compound  symmetry  system  theory  remark  result  measured
hexagonal cesium magnesium chloride  -  +0.5% biaxial strain parallel to (0001)  PBE  -  lattice constant a 7.484 Å; lattice constant c 6.254 Å; density 2.885 g/cm³; mean distance to the nearest neighbour 2.765 Å; shortest distance from Mg to its first shell of neighbours 2.519 Å; longest distance from Mg to its first shell of neighbours 2.519 Å  unstrained CsMgCl3 (hexagonal, CsNiCl3 type, P63/mmc): a = 7.269, c = 6.187 Å (single crystal, X-ray diffraction), density 3.09 g/cm³ (single crystal, X-ray density)
HfTi2VS8  #47  -  PBE  -  lattice constant a 3.463 Å; lattice constant b 8.363 Å; lattice constant c 8.407 Å; density 3.967 g/cm³; mean distance to the nearest neighbour 2.397 Å; shortest distance from Ti to its first shell of neighbours 2.364 Å  -
Cs2K4Co2O5  #136  -  PBE+U  -  lattice constant a 6.936 Å; lattice constant c 11.75 Å  -
ordered Ga0.5Al0.5P  #8  -  r²SCAN  -  lattice constant a 14.33 Å; lattice constant b 3.853 Å; lattice constant c 9.205 Å; density 3.232 g/cm³; mean distance to the nearest neighbour 2.362 Å  -
Ga2Al2PSb3  Pm  +0.75% biaxial strain in the (001) plane  PBEsol  -  lattice constant a 6.984 Å; lattice constant b 4.242 Å; lattice constant c 7.263 Å; density 4.550 g/cm³; mean distance to the nearest neighbour 2.526 Å; shortest distance from Ga to its first shell of neighbours 2.399 Å  -
graphite (C)  P63/mmc  -  rev-vdW-DF2  -  lattice constant a 2.466 Å; lattice constant c 6.615 Å; density 2.291 g/cm³; mean distance to the nearest neighbour 1.424 Å; shortest distance from C to another atom 1.424 Å  a = 2.461, c = 6.701 Å (hexagonal, 293 K), density 3.52 g/cm³ (hexagonal diamond (lonsdaleite, 2H), theoretical density from lattice constants)
GaAlAsSb  P3m1  +1% uniaxial strain along [1-100]  PBE  -  lattice constant a 4.257 Å; lattice constant c 20.70 Å; density 4.531 g/cm³; mean distance to the nearest neighbour 2.558 Å; shortest distance from Al to its first shell of neighbours 2.491 Å; longest distance from Al to its first shell of neighbours 2.691 Å  -
CdMn2ZnTe4  R3m  -0.8% uniaxial strain along [11-20]  PBE  -  lattice constant a 4.520 Å; lattice constant c 44.15 Å; density 5.118 g/cm³; mean distance to the nearest neighbour 2.732 Å; shortest distance from Zn to its first shell of neighbours 2.684 Å; longest distance from Zn to its first shell of neighbours 2.742 Å  -
Pb2SbI  #156  -  PBE  -  lattice constant a 4.663 Å; lattice constant c 8.963 Å; density 6.525 g/cm³; mean distance to the nearest neighbour 3.194 Å  -
ScGa2BN4  #6  -  PBE  -  lattice constant a 5.055 Å; lattice constant b 3.166 Å; lattice constant c 5.450 Å; density 4.786 g/cm³; mean distance to the nearest neighbour 1.776 Å; β of the conventional cell 91.85 °  -
Er2CuAl3  R-3m  +1.6% uniaxial strain along [0001]  LDA  -  lattice constant a 5.404 Å; lattice constant c 12.88 Å; density 7.325 g/cm³; mean distance to the nearest neighbour 2.811 Å; shortest distance from Cu to its first shell of neighbours 2.654 Å; longest distance from Cu to its first shell of neighbours 2.654 Å  -
Cs2CoSe2  #72  -0.8% biaxial strain parallel to (100)  PBEsol  not the ground state  lattice constant a 7.391 Å; lattice constant b 14.02 Å; lattice constant c 6.408 Å; density 4.830 g/cm³; mean distance to the nearest neighbour 2.842 Å; shortest distance from Co to its first shell of neighbours 2.399 Å  -
Ru2Co2Cu3Al7  P4mm  +2.4% biaxial strain in the (001) plane  PBE  -  lattice constant a 3.039 Å; lattice constant c 19.98 Å; density 6.296 g/cm³; mean distance to the nearest neighbour 2.551 Å; shortest distance from Ru to its first shell of neighbours 2.526 Å; longest distance from Ru to its first shell of neighbours 3.039 Å  -
In6P2As3Sb  #156  +3% biaxial strain parallel to (0001)  r²SCAN  -  lattice constant a 4.097 Å; lattice constant c 19.63 Å; density 6.388 g/cm³; mean distance to the nearest neighbour 2.814 Å; shortest distance from Sb to its first shell of neighbours 3.079 Å; longest distance from Sb to its first shell of neighbours 3.121 Å  -
HfSnS4  #115  -  PBEsol  -  lattice constant a 4.323 Å; lattice constant c 6.683 Å; density 5.657 g/cm³; mean distance to the nearest neighbour 2.497 Å; shortest distance from Hf to its first shell of neighbours 2.457 Å; longest distance from Hf to its first shell of neighbours 2.457 Å  -
gallium nitride (GaN)  #194  P = 3 GPa  r2SCAN+rVV10  -  lattice constant a 3.172 Å; lattice constant c 6.436 Å; density 4.957 g/cm³; mean distance to the nearest neighbour 1.832 Å; mean distance from the Ga site to its 3 nearest neighbours 1.832 Å  GaN (P63mc) at ambient pressure: density 6.1 g/cm³ (298 K)
GaSb  P4/mmm  at 3 GPa  PBEsol  -  lattice constant a 3.194 Å; lattice constant c 4.306 Å; density 7.240 g/cm³; mean distance to the nearest neighbour 3.120 Å; shortest distance from Ga to its first shell of neighbours 3.120 Å; longest distance from Ga to its first shell of neighbours 3.194 Å  GaSb (F-43m) at ambient pressure: density 5.619 g/cm³ (single crystal, 293 K)
Sc3In3AlN7  #8  +3% biaxial strain parallel to (001)  r²SCAN  -  lattice constant a 14.36 Å; lattice constant b 3.293 Å; lattice constant c 7.763 Å; density 5.928 g/cm³; mean distance to the nearest neighbour 2.227 Å; shortest distance from Al to its first shell of neighbours 2.092 Å  -
In3Ga3N4As2  P3m1  -  PBEsol  -  lattice constant a 3.562 Å; lattice constant c 18.42 Å; density 6.234 g/cm³; mean distance to the nearest neighbour 2.154 Å; shortest distance from In to its first shell of neighbours 2.126 Å; longest distance from In to its first shell of neighbours 2.195 Å  -
Ag5PS4Cl2  #38  +1.6% biaxial strain parallel to (010)  PBE  -  lattice constant a 7.566 Å; lattice constant b 11.08 Å; lattice constant c 6.454 Å; density 4.723 g/cm³; mean distance to the nearest neighbour 2.354 Å; shortest distance from Cl to its first shell of neighbours 2.617 Å  Ag5PS4Cl2 (Amm2): a = 7.409, b = 11.143, c = 6.258 Å (diffraction, on the paper's own axes)
yttrium niobate (YNbO4)  #115  P = 12 GPa  PBE  -  lattice constant a 3.535 Å; lattice constant c 5.275 Å; density 6.191 g/cm³; mean distance to the nearest neighbour 2.089 Å; shortest distance from O to its first shell of neighbours 2.018 Å; longest distance from O to its first shell of neighbours 2.536 Å  YNbO4 (β-fergusonite, C2/c) at ambient pressure: density 5.57 g/cm³ (calculated from cell)
RuCo3GeSi3  #146  -1.5% biaxial strain parallel to (0001)  PBEsol  -  lattice constant a 6.256 Å; lattice constant c 8.029 Å; density 7.960 g/cm³; mean distance to the nearest neighbour 2.317 Å; shortest distance from Si to its first shell of neighbours 2.304 Å; longest distance from Si to its first shell of neighbours 2.881 Å  -
Cd5HgSe6  #8  ε_[100] = -1.2%, uniaxial  PBEsol  -  lattice constant a 15.75 Å; lattice constant b 4.333 Å; lattice constant c 10.32 Å; density 6.048 g/cm³; mean distance to the nearest neighbour 2.636 Å; shortest distance from Se to its first shell of neighbours 2.632 Å  -
LaRu3Si2  #191  P = 8 GPa  PBE  -  lattice constant a 5.609 Å; lattice constant c 3.557 Å; density 8.538 g/cm³; mean distance to the nearest neighbour 2.544 Å; shortest distance from Ru to its first shell of neighbours 2.405 Å; longest distance from Ru to its first shell of neighbours 2.405 Å  LaRu3Si2 (P6/mmm) at ambient pressure: a = 5.676, c = 3.558 Å (powder XRD at room temperature)
La4AgAuCu2Se8  #3  ε_[010] = +1.5%, uniaxial  PBEsol  -  lattice constant a 7.565 Å; lattice constant b 6.531 Å; lattice constant c 7.617 Å; density 7.145 g/cm³; mean distance to the nearest neighbour 2.598 Å; shortest distance from Cu to its first shell of neighbours 2.396 Å  -
La2Co2O3Se2  #139  spin-paired calculation  PBEsol  -  lattice constant a 3.983 Å; lattice constant c 16.92 Å; density 7.446 g/cm³; mean distance to the nearest neighbour 2.260 Å  La2Co2O3Se2 (I4/mmm): a = 4.072 Å (powder X-ray diffraction)
Tb4NiGa6Ge6  #229  -  PBE  -  lattice constant a 8.677 Å  -
Cu6SnMoS8  Pm  -0.5% biaxial strain in the (001) plane  PBEsol  -  lattice constant a 6.149 Å; lattice constant b 7.416 Å; lattice constant c 6.424 Å; density 4.832 g/cm³; mean distance to the nearest neighbour 2.262 Å; shortest distance from Sn to its first shell of neighbours 2.418 Å  unstrained Cu6SnMoS8 (hemusite): density 4.469 g/cm³ (calculated from X-ray cell)
ordered In0.5Al0.5N  #156  +1% biaxial strain parallel to (0001)  PBE  -  lattice constant a 3.370 Å; lattice constant c 5.477 Å; density 5.234 g/cm³; mean distance to the nearest neighbour 1.976 Å; shortest distance from N to its first shell of neighbours 1.881 Å; longest distance from N to its first shell of neighbours 2.209 Å  -
In3AlN4  C2/m  -  PBEsol  -  lattice constant a 10.11 Å; lattice constant b 4.549 Å; lattice constant c 9.025 Å; density 7.658 g/cm³; mean distance to the nearest neighbour 2.158 Å; β of the conventional cell 116.8 °  -
ordered Nb0.75Ta0.25O2  #21  P = 4 GPa  r²SCAN  -  lattice constant a 5.664 Å; lattice constant b 8.717 Å; lattice constant c 5.679 Å; density 6.960 g/cm³; mean distance to the nearest neighbour 1.983 Å; shortest distance from O to its first shell of neighbours 1.948 Å  -
LaFeZn  #6  -  PBE  -  lattice constant a 7.300 Å; lattice constant b 4.083 Å; lattice constant c 16.35 Å; β of the conventional cell 90.00 °  -